formula	space group	system	experiment	method	remark	result
YPbSbI2	P-6m2	-	-	rVV10	without LO-TO splitting	highest optical phonon frequency at Γ 227 cm-1
ZnCd3Te4	P-43m	-	-	PBEsol+D3(BJ)	-	polycrystalline shear modulus in the Voigt-Reuss-Hill approximation 16.02 GPa; Hill-averaged Young's modulus 43.35 GPa; second-order elastic constant C11 62.04 GPa; second-order elastic constant C12 42.79 GPa; second-order elastic constant C44 22.53 GPa
ordered Sn₀.₂₅Ge₀.₇₅S	Cm, no. 8	-	-	PET-OMAD-S (machine-learned potential)	-	volume 21 Å³/atom
WZ indium phosphide	-	-	InP (F-43m): microindentation hardness = 4.3 GPa (300 K); InP (zincblende, F-43m): Poisson's ratio = 0.369 (300 K, stress and strain within {111} plane; derived from measured elastic constants, ultrasonic wave velocity), longitudinal speed of sound = 5.13 km/s (300 K)	r²SCAN	-	second-order elastic constant C13 35.60 GPa; second-order elastic constant C33 136.3 GPa; second-order elastic constant C44 28.47 GPa; polycrystalline Poisson's ratio ν (Hill average) 0.284; empirical Vickers hardness estimate 5.171 GPa; longitudinal sound speed in the polycrystalline material 4.912 km s⁻¹
wurtzite magnesium telluride	-	-1.2% isotropic strain within the (0001) plane	-	GGA-PBE	-	energy relative to the unstrained structure 1.902 meV atom⁻¹; average of the two in-plane principal stresses (tension taken as positive) -0.739 GPa
InGaAlP₃ (indium gallium aluminum phosphide)	Cm, no. 8	-	-	GW (G0W0 from PBE)	-	calculated Eg 2.2 eV
Ba₂LiScO₄ (barium lithium scandium oxide)	P4/mmm, no. 123	-	-	GGA-PBEsol	-	average electron effective mass 0.51 m_e
wurtzite mercury telluride	-	+1.5% isotropic strain within the (11-20) plane	unstrained HgTe (F-43m): volume = 33.70 Å³/atom (diffraction)	DFT-LDA	-	volume 34 Å³/atom
A15 Ti₃Hg	Pm-3n, no. 223	-	a = 5.188 Å (Cr3Si type)	r²SCAN	-	cell parameter a 5.176 Å; mass per unit volume 8.243 g/cc; avg. NN distance rNN 2.664 Å
Ta₂Nb₃C₂N₃	Amm2, no. 38	-	-	LAK	-	volume 12 Å³/atom
TaPt3Se8	P2/m	-	-	PET-OMat-S (machine-learned potential)	doubtful: it includes the strain energy of another functional's geometry	formation energy per atom -0.4 eV per atom
KLaHfFeO₆	F-43m, no. 216	-	-	GGA-PBEsol	-	volume 12 Å³/atom
YScIn₂N₄ (yttrium scandium indium nitride)	P2/m, no. 10	uniaxial strain ε = +0.5% along [100]	-	MACE-MPA-0 (machine-learned potential)	-	volume 13 Å³/atom
ReSSe	R3m, no. 160	-	-	PBE+D3(BJ)	-	density of states N(E) averaged over approximately EF ± 0.2 eV 0.702 states/eV per atom; ⟨vF⟩ 3.477 10⁵ m/s; polycrystalline shear modulus in the Voigt-Reuss-Hill approximation 27.46 GPa; Hill-averaged Young's modulus 70.70 GPa; second-order elastic constant C11 146.8 GPa; second-order elastic constant C12 5.07 GPa
NaGe5	P-421m	-1% uniaxial strain along [110]	-	MACE-MPA-0 (machine-learned potential)	-	volume 22 Å³/atom
ScNbS₃ (scandium niobium sulfide)	R-3, no. 148	-	-	PET-OMAD-S (machine-learned potential)	-	volume 19 Å³/atom
Sr₂TiSnO₆ (strontium titanium tin oxide)	P4/mmm, no. 123	-	-	DFT-LDA	-	calculated direct band gap 2.344 eV
ordered Ge₀.₂₅Si₀.₇₅	Fmm2, no. 42	-2% isotropic strain within the (100) plane	-	GGA-PBE	-	cell parameter a 3.954 Å; lattice parameter b 9.342 Å; c 9.455 Å; mass per unit volume 2.984 g/cc; avg. NN distance rNN 2.366 Å; d_min(Ge–first shell) 2.394 Å
KFe2As2	I4/mmm	-	-	GGA-PBE	-	formation energy per atom -0.3 eV per atom
CuPt-ordered Al₀.₅Ga₀.₅As	-	-	-	GGA-PBE	-	bulk elastic modulus 64 GPa
TiNiGe (titanium nickel germanide)	P4/nmm, no. 129	-	-	GGA-PBE	-	volume 14 Å³/atom
sodium thioantimonite	R3c, no. 161	-	-	revPBE+D3(BJ)	-	hole conductivity effective mass (directional harmonic mean) 0.941 m_e
CdZnSSe	P3m1, no. 156	uniaxial strain ε = -3.6% along [0001]	-	Stillinger-Weber (force field)	-	volume 23 Å³/atom
In₃Ga₂AlP₆ (indium gallium aluminum phosphide)	P3m1, no. 156	-	-	PET-OMat-S+D3(BJ) (machine-learned potential)	-	second-order elastic constant C44 30.70 GPa; polycrystalline Poisson's ratio ν (Hill average) 0.282; empirical Vickers hardness estimate 5.529 GPa; longitudinal sound speed in the polycrystalline material 5.346 km s⁻¹; transverse wave speed cT in a polycrystalline solid 2.944 km s⁻¹; elastic Debye temperature θD 344.4 K
MoCrC₂ (molybdenum chromium carbide)	P-3m1, no. 164	-	-	GGA-PBE	-	volume 9 Å³/atom
WMo3Se4Te4	Imm2	+1.5% biaxial strain in the (010) plane	-	GGA-PBE	-	hole conductivity effective mass (directional harmonic mean) 1.100 m_e
ordered Mg₀.₅Cd₀.₅Te	R3m, no. 160	-	-	PBE+D3(BJ)	-	calculated Eg 1.2 eV
Al₂CS	P3m1, no. 156	-1.6% isotropic strain within the (11-20) plane	-	PBEsol+D3	-	energy relative to the unstrained structure 5.576 meV atom⁻¹; average of the two in-plane principal stresses (tension taken as positive) -3.731 GPa
LaLuAl₂O₆ (lanthanum lutetium aluminum oxide)	R32, no. 155	-1.2% isotropic strain within the (0001) plane	-	GGA-PBE	-	volume 11 Å³/atom
Cu2CoSiS4	I-42m	+1.6% biaxial strain in the (001) plane	-	LAK	-	max. atomic spin moment ms 2.441 μB
Al2InN3	Cmc21	+3% biaxial strain in the (001) plane	-	GGA-PBE	-	volume 13 Å³/atom
Pt₇Si₄ (platinum silicide)	Imm2, no. 44	-	-	PET-OMat-S (machine-learned potential)	without LO-TO splitting	highest optical phonon frequency at Γ 392 cm-1